| compound | symmetry | system | measured | functional | remark | result |
|---|---|---|---|---|---|---|
| LuAl | Pm-3m | -1.6% uniaxial deformation along [001] | - | HSE06 | - | DOS near EF (about ±0.2 eV) 0.337 states/eV per atom; mean Fermi velocity ⟨vF⟩ 8.010 10⁵ m/s; total energy per atom referenced to zero strain 1.190 meV atom⁻¹; σ (uniaxial, tension positive) -1.051 GPa |
| FeCo4 | I4/m | - | Fe0.2Co0.8 (alloy): saturation moment per atom = 1.95 μB | HISS | doubtful: it relaxed to a cell whose proportions differ from the given one's by over 8% | magnetic moment per atom 2.29 μB/atom |
| ordered In0.8Al0.2As0.8Sb0.2 | R3m | - | - | r²SCAN | - | ρ_calc 5.271 g/cm³; average nearest-neighbor distance 2.607 angstrom; a-axis lattice constant 4.319 angstrom; average distance from the Al site to its 4 nearest neighbors 2.553 angstrom |
| In2Ga2N3Sb | R3m | P = 16 GPa | - | PET-OMat-S (machine-learned potential) | - | lowest zone-centre optic mode frequency (negative when imaginary) 29.14 cm-1 |
| Y2ZrP3 | I4/mmm | - | - | HSE06 | without LO-TO splitting | maximum zone-center phonon frequency (no LO-TO splitting) 340 cm-1 |
| BeMg2Zn2Te5 | R3m | -2.4% uniaxial strain along [1-100] | - | PBEsol | - | lowest zone-centre optic mode frequency (negative when imaginary) 22.92 cm-1; average high-frequency dielectric constant 7.302; long-wavelength index of refraction (isotropic average) 2.702 |
| ordered Si0.4375Ge0.5625 | P3m1 | - | - | PET-OMAD-S (machine-learned potential) | without LO-TO splitting | maximum zone-center phonon frequency (no LO-TO splitting) 473 cm-1 |
| Fe2Pd7 | Fmmm | - | - | HSE06 | - | DOS near EF (about ±0.4 eV) 0.351 states/eV per atom; spin polarization around the Fermi energy -40.69 %; maximum local spin moment 3.818 μB |
| CaMg6La | P-6m2 | - | - | WC | - | DOS near EF (about ±0.2 eV) 0.883 states/eV per atom |
| TaWRu6 | P4/mmm | - | - | r²SCAN | - | DOS near EF (about ±0.2 eV) 1.012 states/eV per atom |
| LaAu4 | I4/mmm | - | - | HSE06 | without LO-TO splitting | maximum zone-center phonon frequency (no LO-TO splitting) 164 cm-1 |
| In2GaAl3N6 | P3m1 | - | - | r²SCAN | - | me* 0.21 m_0 |
| Cs2SrSn2Se4 | C2/m | - | - | r²SCAN | - | V/N 35.5 Å3/atom |
| NaHgSbSe4 | I-4 | on the lattice of NaHgSbS4 | - | HSE06 | - | theoretical minimum direct energy gap 2.137 eV |
| Mg6IrCu2 | P-3m1 | - | - | HSE06 | - | enthalpy of formation -0.11 eV per atom |
| Ga5N4As | R3m | - | - | PET-MAD-S 1.6 (machine-learned potential) | - | elastic stiffness constant C44 69.02 GPa; Voigt-Reuss-Hill Poisson ratio ν_VRH 0.289; empirically estimated Vickers hardness 10.86 GPa; vL (polycrystal) 6.328 km/s; transverse acoustic velocity vT in polycrystalline form 3.448 km/s; ΘD (elastic) 484.9 K |
| SiC2N4 | Pn-3m | P = 4 GPa | - | r2SCAN+D4 | without LO-TO splitting | maximum zone-center phonon frequency (no LO-TO splitting) 2539 cm-1 |
| VTa2N3 | R32 | - | - | r²SCAN | - | ρ_calc 12.47 g/cm³; average nearest-neighbor distance 2.166 angstrom; a-axis lattice constant 4.992 angstrom; unit cell dimension c 8.415 angstrom; average distance from the Ta site to its 6 nearest neighbors 2.175 angstrom |
| Mg2YAg | F-43m | - | - | PBEsol | - | elastic stiffness constant C44 39.41 GPa; Drude ħω_p (rms average over x, y and z) 3.634 eV; orientationally averaged ρλ figure of merit 18.94 10⁻¹⁶ Ω m²; Voigt-Reuss-Hill Poisson ratio ν_VRH 0.303; vL (polycrystal) 4.376 km/s; transverse acoustic velocity vT in polycrystalline form 2.324 km/s |
| strontium disulfide (SrS2) | I4/mcm | P = 1.5 GPa | SrS2 (C2/c): band gap = 2.47 eV (nanostructure, diffuse reflectance) | GLLB-SC | - | theoretical E_gap 2.63 eV |
| GeSi10C | P3m1 | - | - | LAK | - | enthalpy of formation 0.19 eV per atom |
| MgCoMn3O8 | P63mc | - | - | HSE06 | not the ground state | enthalpy of formation -1.85 eV per atom |
| Zn4S3Se | P-4m2 | at 16 GPa | - | PBEsol | - | V/N 17.2 Å3/atom |
| iron platinum (FePt) | Fddd | - | FePt (chemically ordered): ordered moment = 2.8 μB (for Fe, neutron diffraction) | BEEF-vdW | - | DOS near EF (about ±0.4 eV) 0.908 states/eV per atom; spin polarization around the Fermi energy -60.31 %; maximum local spin moment 2.969 μB |